1. monoclinic InGaO3 in C2/m: HSE06@PBE calculated E_g 3.36 eV; vs experiment: band gap = 3.3 eV (β-Ga2O3 type, approximate)
2. SiSn in P63mc, (10-10) surface plane, H-terminated 3.7 Å slab: HSE06@PBE calculated E_g 2.08 eV
3. Hf4S4TeSe3, sheet: DFT (PBE) calculated E_g 0.50 eV
4. rock-salt HfC, (001) surface plane, 9.2 Å slab: WC calculated E_g 0.00 eV
5. AgS in C2/c: DFT (PBE) calculated E_g 0.00 eV
6. Hf4AuZn in C2/m, (100) surface plane, 5.7 Å slab: DFT (PBEsol) calculated E_g 0.00 eV
7. Ga4AlAs5 in Cm, (010) surface, 4.0 Å film: HSE06@PBE calculated E_g 2.30 eV; vs experiment: Al0.2Ga0.8As (alloy, F-43m): band gap = 1.7 eV (film, host layers of quantum well solar cell)
8. MnCoNi2 in F-43m: DFT (PBEsol) calculated E_g 0.00 eV
9. HfZrTiSe6 in R3, sheet, 2 layers thick: PBE+D3(BJ) calculated E_g 0.00 eV
10. AlGa3As2P2 in Cmm2: GW (G0W0 from PBE) calculated E_g 1.66 eV
11. LiNiO6I in P312, (11-20) surface plane, 7.5 Å slab: DFT (PBE) calculated E_g 0.00 eV
12. Sn3PtSe7S in Cm: HSE06@PBE calculated E_g 0.78 eV
13. BN in P-6m2, sheet, 3 layers thick: hybrid DFT (HSE06) calculated E_g 5.71 eV; vs experiment: BN (P-6m2): optical gap = 6.1 eV (film, 1 layer, 10 K, deep-UV reflectance and photoluminescence)
14. WSSe in P-3m1, sheet, 2 layers thick: PBE+D3(BJ) calculated E_g 1.08 eV; vs experiment: WSSe (P3m1): optical gap = 1.89 eV (film, 1 layer, 4 K, reflectance contrast and photoluminescence)
15. PdPtSTe in R3m, sheet, 1 layer thick: optB88-vdW calculated E_g 0.00 eV
16. SrCaBr4 in R-3m: HSE06@PBE calculated E_g 5.08 eV